Simulation summary

Q: What does DFT-r2SCAN give for CdI2-type Cl2Fe?
A: The magnetization M is 1.33 μB per atom.
In the lab, Cl2Fe (R-3m) shows a saturation moment per atom of 1.467 μB (single crystal, in a saturating field, 4.2 K, saturation magnetisation above the metamagnetic transition).

Q: What does LDA (VWN) give for EuTe2Zn (R-3m)?
A: The magnetization M is 1.73 μB per atom.

Q: What does DFT-r2SCAN give for CoMnNi2 (P2/m)?
A: The magnetization M is 1.60 μB per atom.

Q: What does DFT-PBEsol give for Sr2CoMoO6 (Fm-3m) (at 4.5 GPa)?
A: The magnetization M is 0.30 μB per atom.